Formula  Space group  Case  Functional  Remark  Result  experimental value
orthorhombic AlGa₃P₄  Amm2  -  PBEsol+D3  -  calculated Eg 1.44 eV  -
rhombohedral Bi₂LiKO₆  R3  -  SevenNet-0+D3(BJ) (machine-learned potential)  -  lowest q = 0 optical phonon frequency ν_opt (minus sign if imaginary) 124.8 cm-1  -
rhombohedral SnPbO₂  R3m  biaxial ε∥ = +3%, (0001) plane  HSE06@PBE  -  calculated Eg 1.66 eV  -
tetragonal CdMgTe₂  P4/mmm  uniaxial strain ε = -0.5% along [001]  DFT-LDA  -  a-axis lattice constant 4.178 Å; lattice parameter c 5.880 Å; ρ 6.339 g/cc; average nearest-neighbor distance 2.940 Å; shortest center-to-vertex distance in the Mg coordination polyhedron 2.940 Å; longest center-to-vertex distance in the Mg coordination polyhedron 2.955 Å  -
trigonal Mo₄S₄Se₃Te  P3m1  -  PBE+D3(BJ)  -  V/N 18.9 Å³ per atom  -
rhombohedral CaSrO₂  R3̄m  -  DFT-LDA  -  V/N 14.7 Å³ per atom  -
orthorhombic V₃O₂F₄  Pmn2₁  -  PET-OMat-S (machine-learned potential)  -  lowest q = 0 optical phonon frequency ν_opt (minus sign if imaginary) 95.15 cm-1  -
BaSrPt10  P6/mmm  -  LAK  -  calculated Eg 0.00 eV  -
orthorhombic barium chloride  Pnma  biaxial ε∥ = -1.5%, (100) plane  GGA-PBEsol  -  static k value 10.1  unstrained BaCl2 (Pnma): static permittivity 11.4 (293 K, anhydrous)
trigonal W₂Nb₂S₃Se₅  P3m1  -  optB86b-vdW  -  calculated Eg 0.00 eV  -
hexagonal Mo₃WSe₈  P6̄m2  -  r²SCAN+rVV10  -  hole effective mass (harmonic mean over directions) 0.974 m_0  -
monoclinic AlCrB₃  Cm  biaxial ε∥ = -2%, (001) plane  SCAN  doubtful  density of electronic states g(E) within roughly 0.2 eV on either side of the Fermi level 0.146 states/eV per atom  -
moschelite (mercurous iodide)  -  uniaxial strain ε = -0.75% along [100]  BLYP+D3(BJ)  -  V/N 31.1 Å³ per atom  unstrained HgI (I4/mmm): volume 34.92 Å³/atom (150 K, diffraction)
cubic SnTi₃  Pm3̄m  -  GGA-PBE  -  V/N 18.0 Å³ per atom  -
trigonal Tl₅CdLi₆  P3m1  -  SevenNet-0 (machine-learned potential)  -  ΔEf -0.21 eV per atom  -
tetragonal CoMnTaSc  P4mm  -  GGA-PBE  -  ΔEf -0.22 eV per atom  -
cubic TiZrBa₂O₆  Fm3̄m  uniaxial strain ε = -3.6% along [001]  SevenNet-0+D3(BJ) (machine-learned potential)  -  E_strain 15.41 meV/atom; stress along the uniaxial loading direction (positive for tension) -10.33 GPa  -
CdZnSSe  Pmm2  -  GGA-PBEsol  -  V/N 23.4 Å³ per atom  -
anatase HfO2  I41/amd  -  DFT-LDA  -  average electron effective mass 0.58 m_0  -
trigonal GeSi₃C₄  P3m1  -  GW (G0W0@PBE)  -  calculated Eg 2.74 eV  -
rhombohedral In₂Au  R3m  uniaxial strain ε = +1.5% along [0001]  PET-OMAD-S (machine-learned potential)  -  V/N 22.7 Å³ per atom  unstrained In2Au (Fm-3m): volume 22.91 Å³/atom (diffraction)
tetragonal ZnCdTe₂  P4̄m2  -3% (001) biaxial strain, out-of-plane dimension fixed  GGA-PBE  -  average electron effective mass 0.08 m_0  -
AgMnAsS3  Cc  -  GGA-PBE  not the ground state; doubtful  hole effective mass (harmonic mean over directions) 0.751 m_0  -
trigonal Hf₃Sr₂BaO₉  P3̄m1  -  GGA-PBE  -  lowest q = 0 optical phonon frequency ν_opt (minus sign if imaginary) -111.8 cm-1  -
monoclinic AuInS₃  C2/c  biaxial ε∥ = -1.2%, (100) plane  PET-OMAD-S (machine-learned potential)  -  V/N 21.0 Å³ per atom  -
monoclinic Al₂PAs  Pm  -  revPBE  doubtful: it includes the strain energy of another functional's geometry  ΔEf -0.55 eV per atom  -
monoclinic HfSi₇C₈  Pm  -  GGA-PBEsol  -  lowest q = 0 optical phonon frequency ν_opt (minus sign if imaginary) 90.59 cm-1; mean clamped-ion dielectric constant 8.610; n_avg (long-wavelength limit, mean over directions) 2.934  -
rhombohedral RuLaCa₂O₆  R3̄  at the lattice parameters of Ba₂LaRuO₆  GGA-PBEsol  -  calculated Eg 0.43 eV  -
orthorhombic CuPtAsS₂  Cmc2₁  uniaxial strain ε = -1.2% along [010]  GGA-PBEsol  doubtful  density of electronic states g(E) within roughly 0.2 eV on either side of the Fermi level 0.097 states/eV per atom  -
monoclinic AlGa₃O₆  Cm  at 9 gigapascals  GFN1-xTB (tight binding)  -  V/N 10.4 Å³ per atom  -
orthorhombic GaInAsSb  Pmm2  biaxial ε∥ = -1.6%, (100) plane  PET-OMat-S (machine-learned potential)  -  V/N 29.2 Å³ per atom  -
cubic In₄HgMgS₈  F4̄3m  -  MACE-MPA-0 (machine-learned potential)  -  V/N 23.5 Å³ per atom  -